DFT results

| formula | space group | case | method | volume [Å³/atom] | observed |
|---|---|---|---|---|---|
| HfTlAlBi₂ | P-4m2 | - | DFT (PBEsol) | 31.0 | - |
| sodium germanate | Cmc2₁ | (001)-plane biaxial strain: +3% | PET-OMat-S (machine-learned potential) | 14.9 | unstrained Na2GeO3 (Cmc21): volume = 13.78 Å³/atom (diffraction) |
| rocksalt indium nitride | Fm-3m | - | vdW-DF-cx | 13.0 | InN (P63mc): volume = 15.39 Å³/atom (diffraction) |
| MgPt4Sn | F-43m | - | DFT (PBE) | 18.2 | - |
| LuOs₃B₂ | P6/mmm | (10-10)-plane biaxial strain: -0.8% | PET-MAD-S 1.6 (machine-learned potential) | 13.0 | unstrained LuOs3B2 (P6/mmm): volume = 13.16 Å³/atom (diffraction) |
| ordered NiGe₀.₁₂₅Si₀.₈₇₅ | Pm | under uniaxial strain of +3% in the [100] direction | SevenNet-0 (machine-learned potential) | 12.4 | - |
| LiCAF | P-31m | - | PET-MAD-S 1.6+D3(BJ) (machine-learned potential) | 11.7 | LiCaAlF6 (P-31c): volume = 11.63 Å³/atom (diffraction) |
| WSSe | P-3m1 | under uniaxial strain of +2% in the [11-20] direction | SevenNet-0+D3(BJ) (machine-learned potential) | 19.0 | - |
| ScHO2 | Cmc21 | - | r²SCAN+D3(BJ) | 10.5 | - |
| Pb₂Rh₂O₅ | P4/mmm | - | DFT (PBEsol) | 13.5 | - |
| ordered Ga₀.₇₅Al₀.₂₅N | P3m1 | (10-10)-plane biaxial strain: +0.5% | DFT (PBEsol) | 11.2 | - |
| ordered Mg₀.₅Zn₀.₅O | Cm | - | SevenNet-l3i5+D3(BJ) (machine-learned potential) | 12.0 | - |
| zincblende aluminum nitride | - | - | PBE+D3(BJ) | 10.5 | AlN (P63mc): volume = 10.43 Å³/atom (diffraction) |
| MgAl2S2Se2 | I41md | +2.4% biaxial strain in the (001) plane | PET-OMAD-S (machine-learned potential) | 20.6 | - |
| Ca₂TiSiO₆ | P4/mmm | under uniaxial strain of -1.5% in the [001] direction | rigid-ion Morse (force field) | 10.4 | unstrained Ca2TiSiO6 (Fm-3m): volume = 10.17 Å³/atom (diffraction) |
| NaTlTe2 | I-4m2 | - | PET-MAD-S 1.6 (machine-learned potential) | 31.9 | - |
| ZrGe₂SiO₈ | Cmm2 | - | DFT (PBEsol) | 9.9 | - |
| Ti2SnSiO8 | Pmmm | at 4 GPa | SevenNet-0 (machine-learned potential) | 10.4 | - |
| wurtzite magnesium telluride | - | under 1 GPa pressure | DFT (PBEsol) | 32.5 | MgTe (P63mc) at ambient pressure: volume = 33.00 Å³/atom (diffraction) |
| PtCuSn₂ | P-3m1 | - | DFT (PBEsol) | 19.2 | - |
| Ti₇V | P-6m2 | (0001)-plane biaxial strain: +1% | MACE-MPA-0 (machine-learned potential) | 17.0 | - |
| Mg₂LuB₆ | Cmmm | - | DFT (PBE) | 10.2 | - |
| H2TaNbSe6 | R3 | - | PBE+D3(BJ) | 18.5 | - |
| Ta₂NbAl₆ | C222 | - | MACE-MPA-0 (machine-learned potential) | 16.7 | - |
| hexagonal Mn₅Si₃ | P6₃/mcm | - | PET-OMat-S (machine-learned potential) | 11.7 | volume = 12.38 Å³/atom (diffraction) |
| ordered AlSe₀.₅S₀.₅ | R3m | - | DFT-LDA | 22.4 | - |
| CaOsO₂Se | P4/mmm | - | DFT-LDA | 15.7 | - |
| PbGeCS | P3m1 | - | PBE+D3 | 20.8 | - |
| ordered Hf₀.₅Ti₀.₅GeSi | C2 | - | MACE-MPA-0 (machine-learned potential) | 16.0 | - |
| ordered In₀.₅Ga₀.₅Se | P6₃mc | - | PET-OMAD-S+D3(BJ) (machine-learned potential) | 25.1 | - |
| GeSi₃C₃Sn | Cm | (001)-plane biaxial strain: +2.25% | PET-OMAD-S (machine-learned potential) | 14.4 | - |
| Pt5InP | P4/mmm | - | PET-OMAD-S (machine-learned potential) | 15.5 | - |